Calculated properties

Al2PbBr6 (R3) by PBEsol+D3(BJ) -> theoretical smallest direct gap 2.530 eV
Y$_{2}$CN$_{2}$O$_{2}$ (P$\bar{3}$m1, trigonal), [11$\bar{2}$0], [1$\bar{1}$00] shear strain component = +6.75% by HSE06 -> theoretical smallest direct gap 5.158 eV
NaTlSSe (I2$_{1}$2$_{1}$2$_{1}$, orthorhombic) by r²SCAN+D3(BJ)-ATM+SOC -> theoretical smallest direct gap 1.246 eV
In$_{6}$AsSb$_{5}$ (Pmm2, orthorhombic) by HSE06 -> theoretical smallest direct gap 0.173 eV
InScB$_{2}$N$_{4}$ (I$\bar{4}$2m, tetragonal) by r²SCAN+D3(BJ) -> theoretical smallest direct gap 2.666 eV
ZnO (I4/m, tetragonal) by vdW-DF2 -> theoretical smallest direct gap 1.206 eV [observed: ZnO (P63mc): band gap 3.44 eV (0 K)]
BAl$_{3}$P$_{3}$As (Pm, monoclinic) by GW (G₀W₀@HSE06) -> theoretical smallest direct gap 1.736 eV
NaCuSe (Cmcm, orthorhombic), at p = 4 GPa by LDA -> theoretical smallest direct gap 1.730 eV
HfTi2S2Se4 (P3m1) by HSE06 (remark: doubtful) -> theoretical smallest direct gap 0.455 eV
Cs$_{2}$LaAgI$_{6}$ (P$\bar{3}$m1, trigonal) by DSH -> theoretical smallest direct gap 4.796 eV
TlAsF6 (R-3) by r2SCAN (remark: doubtful: two programs disagree under PBEsol) -> theoretical smallest direct gap 5.547 eV
Zr2IClBr4 (Pm) by HSE06+D3(BJ) -> theoretical smallest direct gap 0.972 eV
Li2AgBiF6 (R3) by HSE06 -> theoretical smallest direct gap 5.434 eV
ordered Zn$_{0.2}$Cd$_{0.8}$Se (I$\bar{4}$, tetragonal) by HSE06 -> theoretical smallest direct gap 1.602 eV
Al$_{3}$P$_{2}$As (P6$_{3}$mc, hexagonal), lattice fixed to that of Ga$_{3}$P$_{2}$As by HSE06 -> theoretical smallest direct gap 2.896 eV
Mg$_{2}$NBr (R3m, rhombohedral) by evGW0@PBEsol -> theoretical smallest direct gap 3.164 eV
BeHgGeTe$_{4}$ (I$\bar{4}$, tetragonal) by LDA -> theoretical smallest direct gap 0.329 eV
Ga$_{2}$CS (I$\bar{4}$2d, tetragonal), (100)-plane biaxial strain: -3.6% by HSEsol -> theoretical smallest direct gap 2.135 eV
Mg2NCl (R-3m) by DD-RSH-CAM -> theoretical smallest direct gap 4.513 eV
ZnAg2GeS4 (Pc) by HSE06 -> theoretical smallest direct gap 2.287 eV, hole eff. mass (directional harmonic avg.) 0.547 m_e [observed: ZnAg2GeS4 (tetragonal, I-42m): band gap 2.5 eV]
delafossite ScCuO2 (R-3m), -0.8% uniaxial strain along [1-100] by PBEsol -> theoretical smallest direct gap 2.180 eV [observed: unstrained ScCuO2 (3-layer polytype, R-3m): optical gap 3.88 eV (powder, UV-vis absorption spectra)]
In$_{2}$Ga$_{2}$AlAs$_{5}$ (R3m, rhombohedral), lattice fixed to that of In$_{2}$Ga$_{2}$AlP$_{5}$ by HSE06 -> theoretical smallest direct gap 1.310 eV
BI$_{3}$ (P6$_{3}$/m, hexagonal), at p = 4 GPa by HSE06+D3 -> theoretical smallest direct gap 3.112 eV
Be$_{2}$CuScTe$_{4}$ (I$\bar{4}$2m, tetragonal) by DD-r²SCANH -> theoretical smallest direct gap 2.395 eV
Ag$_{2}$GeTe$_{2}$S (Cmc2$_{1}$, orthorhombic), at p = 2 GPa by HSE06 -> theoretical smallest direct gap 1.016 eV
Sr$_{4}$SnTe$_{5}$ (I4/mmm, tetragonal) by evGW0@r²SCAN -> theoretical smallest direct gap 1.361 eV
PbSi$_{4}$C$_{5}$ (Imm2, orthorhombic) by GLLB-SC -> theoretical smallest direct gap 1.672 eV
B1 CdS, (111)-plane biaxial strain: +3% by HSE06 -> theoretical smallest direct gap 2.219 eV [observed: unstrained CdS (P63mc): band gap 2.42 eV (bulk)]
ordered Zn$_{0.5}$Cd$_{0.5}$P$_{2}$ (Pc, monoclinic) by PBEsol -> theoretical smallest direct gap 1.674 eV
CaMg$_{2}$Sb$_{2}$ (P$\bar{3}$m1, trigonal) by PBEsol -> theoretical smallest direct gap 1.361 eV
Na3Ba2CaP2Bi (Amm2) by HISS -> theoretical smallest direct gap 1.548 eV
InGaS$_{3}$ (Cmc2$_{1}$, orthorhombic), (010) biaxial strain, ε$_{∥}$ = +1.5%, ε$_{⊥}$ = 0 by HSE06+D3 -> theoretical smallest direct gap 2.835 eV, strain energy 4.318 meV per atom, direction-averaged in-plane stress σ$_{ip}$ (positive for tension) 2.088 GPa [observed: unstrained InGaS3 (P61): band gap 2.73 eV (imaging spectroscopic ellipsometry)]